First-principles data

Ca3GeN in Pm-3m by SevenNet-0 (machine-learned potential) => volume 22.6 Å³ per atom [experiment: volume 21.53 Å³/atom (diffraction)]
LaYTi2O6 in Pm by DFT-PBE => calculated band gap 0.00 eV
NaMgAs in P4/nmm, No. 129, (001) biaxial strain, ε = +2.4% by SevenNet-0+D3(BJ) (machine-learned potential) => volume 22.5 Å³ per atom [experiment: unstrained NaMgAs (P4/nmm): volume 23.18 Å³/atom (diffraction)]
NiFe2 in Fm-3m, No. 225 by DFT-PBE => density of states within about 0.2 eV of the Fermi level 1.123 states/eV per atom, mean Fermi velocity 2.577 10⁵ m/s, spin polarisation near the Fermi level -74.42 %, largest spin moment on one atom 2.792 μB